Simulation summary

AuSrAs (P-6m2) / vdW-DF-cx (remark: doubtful: it includes the strain energy of another functional's geometry) / E<sub>f</sub> -0.93 eV/atom
Ag<sub>5</sub>Ni (Cmmm), biaxial ε<sub>∥</sub> = +1.5%, (001) plane / HSE06 (remark: without LO-TO splitting) / top zone-centre optical mode 174 1/cm
Cs<sub>2</sub>ZrCl<sub>6</sub> (cesium hexachlorozirconate) (P-3m1), uniaxial strain ε = +0.5% along [1-100] / HSE12+SOC / calculated band gap E<sub>g</sub> 5.48 eV; vs experiment: Cs2ZrCl6 (Fm-3m): optical gap = 4.77 eV (nanostructure, UV-visible absorption onset)
PdRb<sub>2</sub>F<sub>3</sub>Cl (Amm2) / WC / average volume per atom 22.5 Å3/atom
AlAu (P6<sub>3</sub>/mmc) / OFR2 / electronic density of states near the Fermi level (within about 0.2 eV) 0.324 states/eV per atom / Fermi-surface average of v<sub>F</sub> 11.18 10⁵ m/s
thortveitite-type In2Ge2O7 (C2/m) / HISS / average volume per atom 12.7 Å3/atom; vs experiment: volume = 12.73 Å³/atom (300 K, diffraction)
Cd<sub>2</sub>AgSc (Fm-3m), biaxial ε<sub>∥</sub> = -0.8%, (111) plane / r2SCAN (remark: without LO-TO splitting) / top zone-centre optical mode 215 1/cm
MoTa<sub>5</sub>N<sub>6</sub> (P-6) / PBEsol / intrinsic resistivity at 300 K 59.2 micro-ohm cm
MnBaGe (P4/nmm), biaxial ε<sub>∥</sub> = -1%, (100) plane / r2SCAN+rVV10 / total magnetic moment per atom 1.34 μB per atom
Hf3TaNi2 (Fmm2) / r2SCAN+rVV10 / electronic density of states near the Fermi level (within about 0.2 eV) 0.799 states/eV per atom
Al<sub>3</sub>GaAsP<sub>2</sub>Sb (Cm) / HSE06 / calculated band gap E<sub>g</sub> 1.20 eV
Ni<sub>2</sub>Pt<sub>2</sub>V (C2/m) / SevenNet-0 (machine-learned potential) (remark: doubtful: it relaxed to a cell whose proportions differ from the given one's by over 8%) / bulk modulus 210 GPa
AlLi<sub>2</sub>Ca<sub>3</sub> (P4/mmm) / rev-vdW-DF2 / electronic density of states near the Fermi level (within about 0.2 eV) 0.729 states/eV per atom
Pd<sub>2</sub>TiHf<sub>3</sub> (P4mm), biaxial ε<sub>∥</sub> = -1.6%, (001) plane / r2SCAN / calculated band gap E<sub>g</sub> 0.00 eV
SnLiAs (P6<sub>3</sub>mc) / r2SCAN / E<sub>f</sub> -0.21 eV/atom
SnLa<sub>2</sub>BaO<sub>6</sub> (R3), +3% uniaxial deformation along [0001], cell otherwise fixed / r2SCAN / E<sub>strain</sub> 4.674 meV atom⁻¹ / longitudinal stress in uniaxial tension (+) or compression (−) 2.919 GPa